Calculated properties

| formula | space group | functional | remark | energy of formation [eV per atom] | lab value |
|---|---|---|---|---|---|
| TaWMoP₃ | P6̄ | DFT-PBEsol | - | -0.77 | - |
| KNbO₂ | P6₃/mmc | DFT-PBEsol | - | -2.24 | - |
| BeCdSSe | P3m1 | SCAN | doubtful: it includes the strain energy of another functional's geometry | -0.74 | - |
| ScInN2 | R3m | DFT-PBEsol | - | -0.87 | - |
| NbAs2 | C2/m | PET-OMAD-S (machine-learned potential) | - | -0.58 | - |
| Ti4C3N | Pm-3m | DFT-PBEsol | - | -1.22 | - |
| L12 YIn₃ | - | DFT-PBEsol | - | -0.49 | - |
| Ti2CS | P63/mmc | DFT-r2SCAN | - | -1.47 | - |
| Ba2NH | R-3m | DFT-PBEsol | - | -0.59 | - |
| BH3 | Pm-3m | DFT-PBEsol | - | 0.38 | - |
| HfMoTi2N4 | I-4m2 | DFT-r2SCAN | - | -1.49 | - |
| TaNb₂CN₂ | P6̄m2 | DFT-r2SCAN | - | -1.01 | - |
| Pb2SnS2Se | P-3m1 | SCAN | doubtful: it includes the strain energy of another functional's geometry | -0.51 | - |
| W₃Re₂ | R3̄m | DFT-PBEsol | - | 0.08 | - |
| lanthanum aluminate | P6̄m2 | DFT-PBE | - | -2.58 | La2Al2O6 (R-3c): formation enthalpy = -3588 kJ/mol (298 K) |
| rhombohedral lanthanum oxyfluoride | - | DFT-PBEsol | - | -3.93 | formation enthalpy = -1211 kJ/mol (powder, 298 K, oxide melt drop solution calorimetry) |
| ordered Cd₀.₅Zn₀.₅S₀.₅Se₀.₅ | P3m1 | DFT (LDA) | - | -0.67 | - |
| C15 LaRh2 | Fd-3m | DFT-r2SCAN | - | -0.73 | - |
| MgZnSn | F4̄3m | DFT (LDA) | - | -0.14 | - |
| ordered In₀.₂₅Al₀.₇₅Sb₀.₅As₀.₅ | P4̄m2 | DFT-PBEsol | - | -0.19 | - |
| TiAgCuRu | P4mm | DFT-r2SCAN | - | -0.14 | - |
| TiTaMoAl₅ | P4/mmm | DFT (LDA) | doubtful: it includes the strain energy of another functional's geometry | -0.26 | - |
| LaRhSi₃ | I4mm | DFT-PBE | - | -0.82 | - |
| LaAl | Cmcm | DFT-PBEsol | - | -0.31 | - |
| zinc aluminum selenide | I4̄ | DFT (LDA) | - | -0.81 | - |
| Sr₄S₃O | Pm3̄m | DFT (LDA) | - | -2.50 | - |
| WSiC₂ | P4̄m2 | DFT-r2SCAN | - | 0.24 | - |
| Ta2WN3 | P-6 | rVV10 | - | -0.77 | - |
| Ru₄Al₃Si | Im3̄m | DFT-PBEsol | - | -0.69 | - |
| φ-AgIn₂ | - | DFT-r2SCAN | - | -0.04 | - |
| TiTaAl2 | P4/mmm | DFT (LDA) | - | -0.32 | - |
| AlCu | P6₃/mmc | PET-OMAD-S (machine-learned potential) | - | -0.02 | AlCu (η2, C2/m): formation enthalpy = -39.9 kJ/mol |